Simulation summary

At the r2SCAN level, In substituting for Al in B2 ScAl (Pm-3m) (1 in 16) shows a lattice constant a of 3.382 Å, a mean distance from the doped site to its 8 nearest neighbours of 2.968 Å and a change in volume per atom of 1.107 %.
At the PBEsol level, thallium (Cmcm, no. 63) shows a lattice constant a of 3.472 Å, a lattice constant b of 6.007 Å, a lattice constant c of 5.487 Å, a density of 11.86 g/cm³, a mean distance to the nearest neighbour of 3.396 Å and a mean distance from Tl to its 12 nearest neighbours of 3.433 Å. Measurements on Tl (hcp, P63/mmc) find a density of 11.85 g/cm³ (298 K).
According to PBE+D3(BJ), N_S (next to 3 Zr) in HfZrS₂Se₂ (P3m1, no. 156) (site fraction 1/8) (remark: doubtful) has a lattice constant c of 11.86 Å.
According to PBE+D3(BJ), a two-dimensional crystal of ordered SnS₀.₅Se₁.₅ (P-3m1, no. 164) (1L) has a calculated smallest direct gap of 0.808 eV.
At the PBE+D3(BJ) level, CdZnSSe (R3m) shows a calculated band gap of 1.12 eV. As measured, Cd0.5Zn0.5S0.5Se0.5 (wurtzite, P63mc) has a band gap of 2.45 eV (film, 300 K, optical transmission).
According to LDA, the (10-11) surface of Ta2VN3 (P-62m) (9.6 Å film) (remark: doubtful: it includes the strain energy of another functional's geometry) has a surface energy of 2.85 J/m².
At the BLYP level, V_O× (site 1 of 4) in LiGeNbO₅ (Pnma, no. 62) (32-atom simulation cell, with respect to the elemental phases) (remark: doubtful: it includes the strain energy of another functional's geometry) shows a formation energy of 2.84 eV.
At the PET-OMAD-S+D3(BJ) (machine-learned potential) level, a two-dimensional crystal of Cd₂ZnCl₆ (C2/m, no. 12) (2L) shows a cleavage energy of 0.30 J/m².
According to LDA, Mg₃ZnSn₂O₈ (R-3m, no. 166) has a calculated widest gap near the Fermi level of 1.221 eV and a calculated gap between filled and empty levels of 1.221 eV.
At the PBE level, V_Ga× in InGaS₃ (R3c, no. 161) (30-atom simulation cell, with respect to the elemental phases) shows a formation energy of 4.49 eV.
At the WC level, a BiPd(11-20) slab (P6₃/mmc, no. 194) (slab thickness = 8.5 Å) (remark: doubtful: it includes the strain energy of another functional's geometry) shows a surface energy of 0.84 J/m².
According to PBEsol, TiNiSi₄ (P4/mmm, no. 123) (remark: without LO-TO splitting) has a highest zone-center phonon frequency of 396 cm⁻¹.
According to MACE-MPA-0 (machine-learned potential), 4Hc-tantalum diselenide (remark: doubtful: it includes the strain energy of another functional's geometry) has a formation energy of -0.81 eV per atom.
According to PBEsol, In_Si in HfSiC₂ (R3m, no. 160) (14.3% In-doped) (remark: doubtful: the k-points may have missed a band edge, or a crossing of bands) has a calculated widest gap near the Fermi level of 1.296 eV.
At the vdW-DF2 level, Mo_Ti in TiNbAlC (P-3m1, no. 164) (site fraction 1/8) shows a density of states within about 0.4 eV of the Fermi level of 0.388 states/eV per atom.
According to PBE, V_O× (10-fold site) in ordered Hf₀.₇₅Zr₀.₂₅O₂ (I-42m, no. 121) (24-atom simulation cell, with respect to the elemental phases) has a formation energy of 6.08 eV.